Calculated properties

When TaO<sub>2</sub>F (Imma, no. 74) (start: HSE06) is calculated with G₀W₀@HSE06, the min. E<sub>g</sub>^dir (G0W0, HSE06 start) is 5.48 eV and the excess of the smallest direct quasiparticle bandgap over the fundamental one in one-shot GW from HSE06 is 0.00 eV. Measurements on TaO2F (perovskite-type with empty A site, Pm-3m) find a band gap of 4.1 eV (powder, diffuse reflectance).
When GaSb (start: HSE06) is calculated with G₀W₀@HSE06, the min. E<sub>g</sub>^dir (G0W0, HSE06 start) is 1.08 eV and the excess of the smallest direct quasiparticle bandgap over the fundamental one in one-shot GW from HSE06 is 0.00 eV. When it is measured, the band gap is 0.73 eV (zincblende, 300 K).
When antiperovskite SnSr<sub>3</sub>O (Pm-3m, no. 221) (start: HSE06) is calculated with G₀W₀@HSE06, the min. E<sub>g</sub>^dir (G0W0, HSE06 start) is 0.37 eV and the excess of the smallest direct quasiparticle bandgap over the fundamental one in one-shot GW from HSE06 is 0.00 eV.
When bixbyite In<sub>2</sub>O<sub>3</sub> (start: HSE06) is calculated with G₀W₀@HSE06, the min. E<sub>g</sub>^dir (G0W0, HSE06 start) is 3.38 eV and the excess of the smallest direct quasiparticle bandgap over the fundamental one in one-shot GW from HSE06 is 0.00 eV. As measured, it has a band gap of 2.8 eV (cubic).